## AgPtSr2As2 (P-6m2, No. 187), neutral Pt-on-Ag antisite, 24 atoms/cell
PBE results
remark: doubtful: the average over energy may be far from the value at the Fermi level itself, and can even change the other way
density of states within about 0.4 eV of the Fermi energy: 0.386 states/eV per atom

## rock-salt HfC (Fm-3m)
LDA results
density of states within about 0.4 eV of the Fermi energy: 0.145 states/eV per atom
VRH shear modulus G: 198.8 GPa
Hill Young's modulus EH: 478.3 GPa
stiffness matrix element C11: 578.7 GPa
stiffness matrix element C12: 112.8 GPa
stiffness matrix element C44: 178.9 GPa
measured: shear modulus 193 GPa (300 K), Young's modulus 461 GPa (B1 NaCl, 298 K), C11 500 GPa, C12 114 GPa (B1 NaCl, 298 K), C44 180 GPa

## AlGaInSb2As (Pm, No. 6)
rSCAN results
remark: doubtful: it includes the strain energy of another functional's geometry
energy relative to the composition-weighted average of InGaAlAs3 and InGaAlSb3 in their Pm forms: 35.69 meV atom⁻¹

## NaSbSeTe (Pmn2_1, No. 31), sheet, 2-layer
HSE06 results
remark: doubtful: the gap is so narrow that the bands may be crossed or inverted
calculated VBM–CBM gap: 0.12 eV

## TiSiN2O (Cc), neutral Si vacancy, 30-atom cell, from the pure elements
PBEsol results
E_form: 9.96 eV

## Al2CS (R3m, No. 160), (11-20) surface plane, 5.2 Å thick film
PBEsol results
remark: doubtful: the gap is so narrow that the bands may be crossed or inverted
calculated VBM–CBM gap: 0.03 eV

## InAs, (110) film, about 9 Å thick, with N for the outermost As
HSEsol results
calculated smallest direct gap: 0.180 eV

## Ni3Co2Fe (P4mm, No. 99), (110) surface plane, 5.2 Å thick film
EAM (force field) results
specific surface energy: 1.89 J/m^2

## Cr2ZnO4 (Fd-3m, No. 227)
PBE0 results
remark: not the ground state
calculated largest eigenvalue gap in the neighborhood of the Fermi level: 4.943 eV
calculated highest occupied to lowest unoccupied eigenvalue gap: 4.943 eV
maximum local spin moment: 2.911 Bohr magnetons

## Na2Te (Pnma, No. 62), (010) surface plane, 9.6 Å thick film
PBE results
electron affinity χ: 2.58 eV

## SnZnCu2SeS3 (P1, No. 1)
rev-vdW-DF2 results
average volume per atom: 21.3 Å³/atom

## beta-Ga2Se3 (Cc, No. 9), (010) surface plane, 5.8 Å thick film
PBE results
ionization energy: 5.49 eV

## VMoAs2 (P-3m1), (10-10) surface, 11.4 Å film
PET-OMat-S (machine-learned potential) results
specific surface energy: 1.09 J/m^2

## ZnBaOS (Cmcm, No. 63)
PBEsol results
volumetric mass density: 5.518 g/cm^3
avg. NN distance rNN: 2.269 angstrom
unit-cell parameter a: 3.912 angstrom
unit-cell parameter b: 12.76 angstrom
lattice parameter c: 6.049 angstrom
mean Ba–neighbor distance (4 nearest neighbors): 2.821 angstrom
measured: a = 3.962, b = 12.854, c = 6.117 Å (240 K, diffraction, on the paper's own axes)

## ZrTi3S7O (Cm)
PBEsol results
formation energy from the elements: -1.46 eV/atom

## SnSSe, neutral vacant Sn site (next to 2 S and 4 Se) in a sheet, 27 atoms/cell
r2SCAN results
remark: doubtful
electron affinity χ: 5.06 eV